Simulation summary

When SnBr4 (P21/c) is measured, a = 10.59, b = 7.1, c = 10.66 Å (diffraction, on the paper's own axes) and the density is 3.7 g/cm³ (298 K). At the r²SCAN+D3(BJ) level, stannic bromide (SnBr<sub>4</sub>) (P2<sub>1</sub>/c) shows a unit cell dimension a of 10.29 Å, a lattice parameter b of 6.943 Å, a cell parameter along the c axis of 10.40 Å, a D<sub>calc</sub> of 4.006 g/cc, an average nearest-neighbour interatomic distance of 2.455 Å and an interaxial angle β in the conventional cell of 102.0 degrees.
At the PBEsol level, ordered In<sub>0.5</sub>Sc<sub>0.5</sub>N (P3m1) (3 GPa) shows a unit cell dimension a of 3.521 Å, a cell parameter along the c axis of 5.389 Å, a D<sub>calc</sub> of 5.389 g/cc, an average nearest-neighbour interatomic distance of 2.098 Å, a shortest bond length from N to its first coordination sphere of 2.082 Å and a maximum first-shell N–neighbour separation r<sub>max</sub> of 2.166 Å.
According to PBE, WZrN<sub>2</sub> (P-6m2) (+1% [0001] uniaxial strain) has a unit cell dimension a of 2.964 Å, a cell parameter along the c axis of 5.841 Å, a D<sub>calc</sub> of 11.33 g/cc, an average nearest-neighbour interatomic distance of 2.198 Å, a shortest bond length from W to its first coordination sphere of 2.143 Å and a maximum first-shell W–neighbour separation r<sub>max</sub> of 2.143 Å.
At the PBE level, In<sub>3</sub>PAs<sub>2</sub> (P3m1) (-2% [0001] uniaxial strain) shows a unit cell dimension a of 4.343 Å, a cell parameter along the c axis of 10.38 Å, a D<sub>calc</sub> of 5.144 g/cc, an average nearest-neighbour interatomic distance of 2.618 Å, a shortest bond length from As to its first coordination sphere of 2.650 Å and a maximum first-shell As–neighbour separation r<sub>max</sub> of 2.656 Å.
In the lab, unstrained Na0.5Bi0.5TiO3 (alloy, rhombohedral perovskite, R3c) shows a density of 6.01 g/cm³ (ceramic, X-ray density, powder XRD Rietveld). According to r2SCAN, NBT (NaBiTi<sub>2</sub>O<sub>6</sub>) (C2/m) ((100) biaxial strain, ε = +2%) has a unit cell dimension a of 10.64 Å, a lattice parameter b of 5.532 Å, a cell parameter along the c axis of 5.737 Å, a D<sub>calc</sub> of 4.499 g/cc, an average nearest-neighbour interatomic distance of 1.950 Å and a shortest bond length from Bi to its first coordination sphere of 2.323 Å.
According to PBE+D3(BJ), lithium indate (LiInO<sub>2</sub>) (P4/nmm) ((001) biaxial strain, ε = -0.75%) has a unit cell dimension a of 3.299 Å, a cell parameter along the c axis of 8.408 Å, a D<sub>calc</sub> of 5.580 g/cc, an average nearest-neighbour interatomic distance of 1.985 Å, a shortest bond length from In to its first coordination sphere of 1.975 Å and a maximum first-shell In–neighbour separation r<sub>max</sub> of 2.368 Å.
At the PBE+D3(BJ) level, BiSbTe<sub>3</sub> (R3m) shows a unit cell dimension a of 4.330 Å, a cell parameter along the c axis of 30.07 Å, a D<sub>calc</sub> of 7.280 g/cc and an average nearest-neighbour interatomic distance of 3.063 Å.
Measurements on Co2SiO4 (Fd-3m) find a = 8.14 Å (spinel, high-pressure form) and a density of 5.17 g/cm³ (spinel). At the PBEsol level, γ-dicobalt silicate shows a unit cell dimension a of 8.082 Å, a D<sub>calc</sub> of 5.284 g/cc and an average nearest-neighbour interatomic distance of 1.779 Å.
At the LDA level, ordered Cd<sub>0.75</sub>Zn<sub>0.25</sub>Te<sub>0.5</sub>Se<sub>0.5</sub> (Cmm2) (+1.5% [010] uniaxial strain) shows a unit cell dimension a of 8.628 Å, a lattice parameter b of 8.822 Å, a cell parameter along the c axis of 6.034 Å, a D<sub>calc</sub> of 5.899 g/cc, an average nearest-neighbour interatomic distance of 2.562 Å and a shortest bond length from Cd to its first coordination sphere of 2.636 Å.
At the PBEsol level, Hf<sub>2</sub>SnPbO<sub>6</sub> (P4/mmm) shows a unit cell dimension a of 4.101 Å, a cell parameter along the c axis of 8.201 Å, a D<sub>calc</sub> of 9.378 g/cc, an average nearest-neighbour interatomic distance of 2.218 Å, a shortest bond length from Sn to its first coordination sphere of 2.893 Å and a maximum first-shell Sn–neighbour separation r<sub>max</sub> of 2.900 Å.
According to PBEsol, ordered Sn<sub>0.25</sub>Ge<sub>0.75</sub>O<sub>2</sub> (P2) (-1% [001] uniaxial strain) has a unit cell dimension a of 4.460 Å, a lattice parameter b of 5.458 Å, a cell parameter along the c axis of 4.862 Å, a D<sub>calc</sub> of 6.519 g/cc, an average nearest-neighbour interatomic distance of 1.882 Å and a shortest bond length from O to its first coordination sphere of 1.851 Å.
According to PBE, Pb<sub>3</sub>Si<sub>3</sub>N<sub>8</sub> (Pm) has a unit cell dimension a of 8.215 Å, a lattice parameter b of 3.195 Å, a cell parameter along the c axis of 8.644 Å, a D<sub>calc</sub> of 6.790 g/cc, an average nearest-neighbour interatomic distance of 1.865 Å and an interaxial angle β in the conventional cell of 118.2 degrees.